Q: What does r²SCAN give for the (11$\bar{2}$0) surface plane of rhombohedral Lu1 O1 Rb1 S1 (space group R3m) (5.5 Å film)?
A: The computed smallest direct gap is 2.426 eV.

Task: estimate the LAK result for V substituting for Nb in TaNbC (space group P3m1) (11.1% V).
Answer: density of states within about 0.4 eV of the Fermi level 0.280 states/eV per atom

Q: What does GGA-PBEsol give for the (110) surface plane of chalcopyrite AgAlS$_{2}$ (6.0 Å film)?
A: The surface energy is 0.52 J/m2.

Q: What does r²SCAN give for the (100) surface plane of monoclinic Cr1 Si4 W1 (space group C2/m) (3.8 Å film) (remark: doubtful)?
A: The density of states within about 0.2 eV of the Fermi level is 1.182 states/eV per atom.

Q: What does HSE06@PBE give for Se substituting for Te in α-GeTe (space group R3m) (1 in 16)?
A: The computed widest gap near the Fermi level is 0.590 eV and the computed gap between filled and empty levels is 0.590 eV.
In the lab, undoped GeTe (distorted rock salt, R3m) shows a band gap of 0.6 eV.

Task: estimate the GGA-PBEsol result for the (11-20) surface of KBiS2 (space group R-3m) (10.2 Å film).
Answer: ionization potential 4.37 eV

Task: estimate the PET-OMAD-S (machine-learned potential) result for monoclinic C3 Ge1 Si12 (space group Pm).
Answer: volume 16.0 Å³/atom

Q: What does SCAN give for a $\mathrm{Cd_{Tl}}$ center in hexagonal Bi2 Tl1 (space group P6/mmm) (1 in 12) (remark: doubtful: it includes the strain energy of another functional's geometry)?
A: The substitution energy is 0.26 eV.

Q: What does GGA-PBE give for the (11$\bar{2}$0) surface plane of trigonal Al1 C1 Nb1 Ti1 (space group P$\bar{3}$m1) (4.6 Å film)?
A: The density of states within about 0.2 eV of the Fermi level is 0.727 states/eV per atom.

Task: estimate the GGA-PBE result for the (110) surface plane of orthorhombic Ge2 Ni1 Pd1 (space group Pmm2) (7.3 Å film).
Answer: mean distance to the nearest neighbour 2.461 Å, distance between the film's outermost nuclei 5.052 Å and shortest distance between two atoms 2.383 Å

Task: estimate the MACE-MPA-0 (machine-learned potential) result for the (100) surface plane of rammelsbergite (NiAs$_{2}$) (9.3 Å film).
Answer: surface energy 1.18 J/m2

Task: estimate the PET-OMat-S (machine-learned potential) result for the (010) surface of InSe (space group Pnnm) (22.1 Å film).
Answer: surface energy 0.54 J/m2

Task: estimate the MACE-MPA-0 (machine-learned potential) result for the (100) surface plane of tetragonal Pb2 Se3 Sn1 (space group I4/mmm) (6.4 Å film).
Answer: surface energy 0.41 J/m2

Q: What does GGA-PBEsol give for a neutral Zn vacancy (site 1 of 4) in MgZnO2 (space group Cm) (32-atom cell, from the pure elements)?
A: The formation energy is 6.00 eV.

Task: estimate the GGA-PBE result for a $\mathrm{Cd_{Sb}}$ center in A15 Ti$_{3}$Sb (12.5% Cd) (remark: doubtful: the average over energy may be far from the value at the Fermi level itself, and can even change the other way).
Answer: density of states within about 0.4 eV of the Fermi level 1.496 states/eV per atom

Task: estimate the HSE06@PBE result for the (001) surface of rock-salt YN (space group Fm-3m) (9.8 Å film).
Answer: computed smallest direct gap 1.404 eV
As measured, bulk YN (Fm-3m) has a smallest direct gap of 1.45 eV (powder, optical absorption edge).

Q: What does optB88-vdW give for the (11$\bar{2}$0) surface plane of trigonal Hf1 O1 Te1 (space group P3m1) (7.1 Å film)?
A: The ionization potential is 5.77 eV.

Task: estimate the PET-MAD-S 1.6 (machine-learned potential) result for 3C-SiC (space group F$\bar{4}$3m).
Answer: highest zone-centre vibration of the computed cell 805.4 cm⁻¹ and energy of mixing from C and Si in the Fd-3m structure -344.3 meV/atom

Task: estimate the GGA-PBEsol result for the (001) surface plane of monoclinic Bi1 S2 (space group C2/m) (22.0 Å film).
Answer: electron affinity 3.89 eV

Task: estimate the r²SCAN result for trigonal ordered Mg$_{0.5}$Cd$_{0.5}$S (space group P3m1).
Answer: computed band gap 2.49 eV

Task: estimate the r²SCAN result for a $\mathrm{Va_{O}}^{0}$ center (site 2 of 4) in monoclinic Al1 La1 O8 Ta2 (space group C2) (36-atom cell).
Answer: largest shift of a host atom 0.913 Å

Task: estimate the PBE+D3 result for a freestanding sheet of trigonal ordered In$_{0.5}$Ga$_{0.5}$S$_{0.5}$Se$_{0.5}$ (space group P3m1) (4 layers).
Answer: hole mass (harmonic mean over directions) 2.164 m_e

Task: estimate the GGA-PBE result for orthorhombic Ir3 O8 Ru1 (space group Cmmm).
Answer: lattice constant a 6.412 Å, lattice constant b 6.413 Å and lattice constant c 6.349 Å

Task: estimate the GGA-PBE result for AuCu3-type LaPb$_{3}$.
Answer: volume 30.8 Å³/atom
In the lab, it shows a volume of 30.16 Å³/atom (diffraction).